DFT results

Crystal  Symmetry  Method  Bulk modulus [GPa]  measured
tetragonal ZrMoN  P4/nmm  PBEsol  263  -
orthorhombic zirconium monogermanide (ZrGe)  Pnma  r²SCAN+rVV10  136  -
monoclinic Nb₃Rh₇  C2/m  r²SCAN  261  -
tetragonal BaLa₂Fe₂O₇  I4/mmm  r²SCAN  159  -
trigonal BaMg₂Sb₂  P3̄m1  r²SCAN+U  40  -
tetragonal Y₄Ga₂O  I4/mmm  r²SCAN  77  -
tetragonal Li₈Mg  I4/mmm  r²SCAN  15  -
AgIn2SbTe2  I-4m2  r²SCAN  42  -
monoclinic YCr₂SbO₈  P2₁  r²SCAN+U  86  -
orthorhombic Sc₂RhB₆  Pbam  r²SCAN  222  -
orthorhombic Na₃AgO₂  Ibam  r²SCAN  58  -
rhombohedral Ca₄CoO₆  R3̄c  r²SCAN+U  124  -
orthorhombic CrMnB₂  Amm2  r²SCAN  258  -
orthorhombic Mg₃Zn₂Ga₃  Cmcm  r²SCAN  62  -
monoclinic barium tetrafluoroborate (Ba(BF₄)₂)  C2/m  r²SCAN+rVV10  48  -
Ba2NiGa  R3m  PBEsol  17  -
CaCuF4  I4/mcm  r²SCAN+U  88  -
hexagonal Hf₅ZnSb₃  P6₃/mcm  r²SCAN+rVV10  133  -
Fe5Sn7  I4mm  r²SCAN  65  -
orthorhombic BaCaPb  Pnma  r²SCAN  28  -
V2CuC  P63/mmc  r²SCAN  188  -
stannite Cu₂CdGeTe₄  -  r²SCAN  51  -
monoclinic sodium potassium niobate (KNaNb₂O₆)  Pm  r²SCAN  134  KNaNb2O6 (alloy, Amm2): bulk modulus = 120.3 GPa (98% dense, resonant ultrasound spectroscopy)
monoclinic Pt₃Bi₂Se₂  C2/m  r²SCAN  66  -
monoclinic Sc₂Rh₃Ge₅  C2/c  r²SCAN  138  -
Sr(SH)I  P63mc  r²SCAN+rVV10  23  -
monoclinic CuCdGaS₃  Cm  r²SCAN+rVV10  78  -
monoclinic Ga₂V₃O₈  C2/c  r²SCAN+U  169  -
tetragonal Ba₃Mo₂O₇  I4/mmm  PBEsol  146  -
trigonal MgPd₂Sn₂  P3̄m1  r²SCAN  98  -
monoclinic Na₂Mn(SO₄)₂  C2/c  r²SCAN+U  46  -
tetragonal Ba₃SrMo₄O₁₆  P4̄  r²SCAN+U  65  -